{"compound": "Zr7P4O8", "space_group": "P-1", "system": "+1.5% uniaxial strain along [010], other dimensions held", "method": "HSE06@PBE", "calculated minimum direct band gap [eV]": 1.661}
{"compound": "Al₂InN₅Sc₂", "space_group": "Immm, orthorhombic", "system": "at 3 GPa", "method": "PBEsol", "calculated minimum direct band gap [eV]": 1.508}
{"compound": "BaCaTi2O6", "space_group": "P4mm", "method": "HSE06", "calculated minimum direct band gap [eV]": 3.580}
{"compound": "HfS₂Se₂Sn", "system": "two-dimensional crystal, +1.5% uniaxial strain along a shortest lattice vector, other dimensions held", "method": "HSEsol", "calculated minimum direct band gap [eV]": 1.004}
{"compound": "Al₃GaMgO₈Zn", "space_group": "R3m, rhombohedral", "system": "+1.6% biaxial strain in the (0001) plane", "method": "AM05", "calculated minimum direct band gap [eV]": 3.808}
{"compound": "CFKO₃Sr", "space_group": "P6̄m2, hexagonal", "system": "+3% uniaxial strain along [0001]", "method": "HSE06@PBE", "calculated minimum direct band gap [eV]": 5.897, "experiment": "unstrained CFKO3Sr (P-6m2): optical gap 6.36 eV (single crystal, UV transmission cut-off wavelength)"}
{"compound": "Al2PSb", "space_group": "R3m", "system": "+1.6% biaxial strain in the (0001) plane, other dimensions held", "method": "HSE06", "calculated minimum direct band gap [eV]": 1.010}
{"compound": "Rb3TiF7", "space_group": "P4/mbm", "method": "PBE", "calculated minimum direct band gap [eV]": 3.115}
{"compound": "ZrSiC2", "space_group": "P3m1", "method": "r2SCAN", "calculated minimum direct band gap [eV]": 1.059}
{"compound": "AlO₆Y₃", "space_group": "R3, rhombohedral", "system": "-1.6% biaxial strain in the (0001) plane", "method": "HSE06@PBE", "calculated minimum direct band gap [eV]": 6.856}
{"compound": "Bi₂Sb₂Se₃Te₃", "space_group": "Cm, monoclinic", "system": "+3% biaxial strain in the (001) plane", "method": "r2SCAN+rVV10", "calculated minimum direct band gap [eV]": 0.204}
{"compound": "PtSe", "space_group": "P42/mmc", "method": "HSEsol", "calculated minimum direct band gap [eV]": 1.156}